Simulation summary

| crystal | space group | case | observed | theory | result |
|---|---|---|---|---|---|
| kesterite BeCu<sub>2</sub>SnSe<sub>4</sub> | - | Ga<sub>Sn</sub>, substituted fraction x = 1/4 | - | DFT (r2SCAN) | lattice parameter a 5.559 angstrom; cell parameter along the c axis 10.99 angstrom; ⟨d<sub>NN</sub>⟩ (dopant site, 4-fold coordination) 2.432 angstrom; relative change in mean atomic volume -1.610 % |
| LaLuO<sub>3</sub> | P-6m2 | - | LaLuO3 (Pnma): optical gap = 5.6 eV (at an unstated temperature, on a single crystal) | hybrid DFT (HSE06) | calculated bandgap 3.21 eV |